{"compound": "Ca₂In₃Sn", "space_group": "Cm", "method": "PET-OMAD-S (machine-learned potential)", "bulk modulus [GPa]": 40}
{"compound": "La2YLuO6", "space_group": "P21/c", "method": "PBE0", "remark": "doubtful: the step to a band edge, which was taken from another method's bands, may not hold here", "calculated band gap [eV]": 7.04}
{"compound": "BeHgGeTe₄", "space_group": "I4̄", "method": "mBEEF", "calculated smallest direct gap [eV]": 0.685}
{"compound": "Cs₂SnBrCl₃I₂", "space_group": "Fmm2", "system": "under biaxial strain of +3% in the (100) plane", "method": "r2SCAN+D3(BJ)", "lowest optical phonon at the zone centre (negative if imaginary) [cm⁻¹]": 16.59, "mean electronic relative permittivity": 3.425, "long-wavelength refractive index (mean over directions)": 1.851}
{"compound": "GaAl3Sb3As", "space_group": "Pmm2", "system": "-0.75% biaxial strain in the (100) plane", "method": "DFT-HSE06", "lowest optical phonon at the zone centre (negative if imaginary) [cm⁻¹]": 64.41}
{"compound": "SnPb3Se2Te2", "space_group": "Fmm2", "method": "rMS-RPBEl", "volume [Å³ per atom]": 32.6}
{"compound": "InAl₄P₄As", "space_group": "R3m", "method": "optB86b-vdW", "calculated band gap [eV]": 1.24}
{"compound": "Au₂CuVTe₄", "space_group": "P4̄2m", "method": "DFT-HSE06", "highest zone-centre vibration of the computed cell [cm⁻¹]": 276.4}
{"compound": "Sc₃Bi₂Se", "space_group": "Immm", "system": "with the lattice vectors of Sc₃Sb₂Se", "method": "DFT-HSE06", "remark": "without LO-TO splitting", "highest zone-center phonon frequency [cm⁻¹]": 248}
{"compound": "hexagonal LiIO₃", "system": "under 5 GPa pressure", "method": "PET-MAD-S 1.6+D3(BJ) (machine-learned potential)", "mean lattice thermal conductivity at 300 K [W/(m K)]": 5.090, "lattice thermal conductivity across the c axis at 300 K [W/(m K)]": 4.681, "lattice thermal conductivity along the c axis at 300 K [W/(m K)]": 5.908, "mean lattice thermal conductivity at 300 K with a single isotope of each element [W/(m K)]": 5.101, "measured": "LiIO3 (P63) at ambient pressure: thermal conductivity = 1.27 W/(m K) (in the basal plane, 298 K), thermal conductivity = 0.65 W/(m K) (along c, 300 K); LiIO3 (α, P63) at ambient pressure: thermal conductivity = 1.27 W/(m K) (single crystal, in the basal plane)"}
{"compound": "O", "space_group": "P4₂/mnm", "system": "under 3 GPa pressure", "method": "r2SCAN+D3(BJ)", "largest spin moment on one atom [μB]": 0.657}
{"compound": "Ca2ScBiO6", "space_group": "R-3", "method": "DFT-PBEsol", "remark": "without LO-TO splitting", "highest zone-center phonon frequency [cm⁻¹]": 671}
{"compound": "BaNi₂As₂", "space_group": "P3̄m1", "method": "PET-OMat-S (machine-learned potential)", "volume [Å³ per atom]": 21.1}
{"compound": "ZrGa₂Ge", "space_group": "P4/mmm", "method": "DFT-PBEsol", "resistivity at 300 K [μΩ cm]": 29.4}
{"compound": "Hg₃SbAs₂P₃", "space_group": "Cm", "method": "r2SCAN+D3(BJ)", "formation energy [eV per atom]": 0.08}
{"compound": "ordered Cd₀.₇₅Hg₀.₂₅F₂", "space_group": "Pm", "method": "DFT (LDA)", "remark": "doubtful: it includes the strain energy of another functional's geometry", "energy of mixing from HgF2 and CdF2 in the Pnma structure [meV/atom]": 1.792}
{"compound": "Ga2SnGeSe2", "space_group": "R3m", "method": "DFT-HSE06", "calculated band gap [eV]": 0.00}
{"compound": "ordered Mg₀.₅Zn₀.₅Rh", "space_group": "Fm3̄m", "method": "vdW-DF-C09", "density of states within about 0.2 eV of the Fermi level [states/eV per atom]": 0.739, "mean Fermi velocity [10⁵ m/s]": 4.991}
{"compound": "Ti₄PdAu", "space_group": "Cmmm", "method": "DFT-HSE06", "remark": "without LO-TO splitting", "highest zone-center phonon frequency [cm⁻¹]": 327}
{"compound": "Rb₂ScCl₅", "space_group": "P4/mmm", "method": "PET-OMat-S (machine-learned potential)", "remark": "without LO-TO splitting", "highest zone-center phonon frequency [cm⁻¹]": 303}
{"compound": "LaCoNiGa5", "space_group": "Imm2", "method": "DFT-HSE06", "calculated band gap [eV]": 0.00}
{"compound": "In₂Al₃P₃As₂", "space_group": "R3m", "method": "r2SCAN+SOC", "remark": "doubtful: it includes the strain energy of another functional's geometry", "formation energy [eV per atom]": -0.54}
{"compound": "Pb₃S₂Se", "space_group": "C2/c", "system": "under biaxial strain of -0.8% in the (001) plane", "method": "PET-OMat-S (machine-learned potential)", "volume [Å³ per atom]": 27.9}
{"compound": "BaSr₂Bi₂", "space_group": "P3̄m1", "method": "PBEsol+D3", "remark": "doubtful: it relaxed to a cell whose proportions differ from the given one's by over 8%", "hole mass (harmonic mean over directions) [m_e]": 0.199}
{"compound": "VCoGe", "space_group": "P6₃/mmc", "method": "DFT-r2SCAN", "remark": "without LO-TO splitting", "highest zone-center phonon frequency [cm⁻¹]": 300}
{"compound": "K₄PdP₂S₈", "space_group": "P1̄", "method": "B3LYP", "calculated smallest direct gap [eV]": 3.176}
{"compound": "CaZn₇O₈", "space_group": "P3m1", "system": "under biaxial strain of +0.75% in the (101̄0) plane", "method": "PBE0", "calculated band gap [eV]": 3.47}
{"compound": "CsAuZrF₆", "space_group": "C2", "method": "DFT-PBEsol", "volume [Å³ per atom]": 22.0}
{"compound": "MgCdGe₂As₄", "space_group": "I4̄", "method": "DFT-r2SCAN", "formation energy [eV per atom]": -0.26}
{"compound": "monoclinic Ag₂CO₃", "system": "under 4 GPa pressure", "method": "PET-OMAD-S (machine-learned potential)", "bulk modulus [GPa]": 99}
{"compound": "Ba₃SrAu₂O₄Cl₂", "space_group": "Cm", "method": "DFT-r2SCAN", "formation energy [eV per atom]": -2.30}
{"compound": "Cd₂Zn₄S₃Se₃", "space_group": "P3m1", "system": "under biaxial strain of +1% in the (101̄0) plane", "method": "DFT-HSE06", "calculated smallest direct gap [eV]": 1.617, "energy relative to the unstrained cell [meV/atom]": 1.558, "mean in-plane stress, positive in tension [GPa]": 1.064}